Simulation summary

formula	symmetry	system	functional	volume [Å³ per atom]	lab value
Ge5Si4Sn	Imm2	-	r²SCAN	22.7	-
GeHf3O8	I-42m	-	MS-PBEl	10.8	-
LaAlH6	R-3m	-	r2SCANh	9.5	-
AgAl5CuIr	P3m1	-	MACE-MPA-0 (machine-learned potential)	15.8	-
GaNNb3	Cmcm	-0.8% biaxial strain in the (001) plane	HSE	14.2	-
Au3Nb4	P6/mmm	-	HISS	17.7	-
CeRu4Sb12	Im-3	-	PET-OMat-S (machine-learned potential)	24.2	-
La2MnAlO6	R-3	-	MACE-MPA-0 (machine-learned potential)	11.9	-
SrCa2Ga4	Immm	-	vdW-DF2	28.3	-
Mg2AsP7	P1	-1% uniaxial strain along [001]	HSE	19.9	-
FeLiP	P4/nmm	at 1.5 GPa	r²SCAN	12.9	-
CoW5	Cmmm	-1.5% uniaxial strain along [100]	EAM (force field)	15.3	-
Ba2O2Se2Zr	I4/mmm	-	HSE	22.4	-
NaCdI3	R-3	+1% biaxial strain in the (0001) plane	PET-OMat-S (machine-learned potential)	38.7	-
C8O4Se2	Pnnm	at 2 GPa	HSE06+D3	13.8	C8O4Se2 (Pnnm) at ambient pressure: volume 15.39 Å³/atom (diffraction)
Au2In2Sb	P-3m1	+2% biaxial strain in the (0001) plane	SevenNet-0 (machine-learned potential)	25.1	-
Ga3In5P8	C2/m	-	GGA-PBEsol	18.9	-
CoPt3	P4/nmm	-	GGA-PBEsol	14.0	CoPt3 (Pm-3m): volume 14.06 Å³/atom (diffraction)
Ni2Si2Zr	I4/mmm	-2% biaxial strain in the (100) plane	GGA-PBEsol	13.1	unstrained Ni2Si2Zr (I4/mmm): volume 13.61 Å³/atom (diffraction)
Cl6HgSi	R-3	-	PET-MAD-S 1.6 (machine-learned potential)	22.6	-
NiCu2Sn4	R-3m	-	PET-OMat-S (machine-learned potential)	19.9	-
Cs2GeCl5Br	I4mm	-	r²SCAN	31.4	-
CuIrMo4TaW	Pmm2	+3% biaxial strain in the (010) plane	r²SCAN	16.0	-
IrTa4	I4/m	-	HSE	17.1	-